Heusler HfCo2Sn was studied in PBEsol+DMFT, where its largest lasting moment of a d shell in the paramagnet equals 0.519 μB, its largest instantaneous moment of a d shell equals 1.431 μB and its mass enhancement of the quasiparticles equals 1.997.
Within GFN1-xTB (tight binding), In5GaAlN7 (space group R3m) (-1% uniaxial strain along [0001]) is found to have an energy relative to the unstrained cell of 0.510 meV/atom and a uniaxial stress, positive in tension of -1.237 GPa.
C5FeO5 (space group C2/c) (under an applied pressure of 6 GPa) was studied in MACE-MPA-0+D3(BJ) (machine-learned potential) (remark: doubtful: it relaxed to a cell whose proportions differ from the given one's by over 8%), where its volume equals 12.4 Å³/atom. Experimentally, C5FeO5 (C2/c) at ambient pressure has a volume of 16.01 Å³/atom (diffraction).
Mn2Ag5Ga (space group Pbam) was studied in PET-OMat-S (machine-learned potential) (remark: not the ground state), where its formation energy equals 0.12 eV/atom.
stannite Cu2CdSiTe4 was studied in HSE06, where its electron effective mass equals 0.12 m_e.
Within r2SCAN, Sr2HfNbO6 (space group P4/mmm) is found to have a formation energy of -3.41 eV/atom.
ClI (space group P2_1/c) was studied in r2SCAN+D3(BJ), where its volume equals 34.5 Å³/atom.
Within LDA, ErSeBr (space group Pmmn) (remark: not the ground state) is found to have a largest spin moment on one atom of 2.633 μB.
elpasolite Cs2NaYbCl6 ((001)-plane biaxial strain: +2.4%) was studied in PET-OMat-S (machine-learned potential), where its energy relative to the unstrained cell equals 3.564 meV/atom and its mean in-plane stress, positive in tension equals 0.700 GPa.
BaNi2Ga5 (space group Immm) was studied in SevenNet-0 (machine-learned potential), where its shear modulus (Hill average) equals 19.87 GPa, its Young's modulus (Hill average) equals 53.66 GPa, its Poisson's ratio (Hill average) equals 0.350, its longitudinal speed of sound in a polycrystal equals 3.584 km/s, its transverse speed of sound in a polycrystal equals 1.722 km/s and its elastic Debye temperature equals 217.2 K.
MoIr (space group R-3m) was studied in PBEsol, where its reflectance at 589 nm equals 68.27 % and its refractive index at 193 nm equals 1.185.
ordered In0.2Al0.8N (space group Imm2) was studied in DD-PBE0, where its computed band gap equals 3.66 eV. Measurements on In0.2Al0.8N (alloy, P63mc) find a band gap of 4.24 eV (film, along c, 300 K, spectroscopic ellipsometry).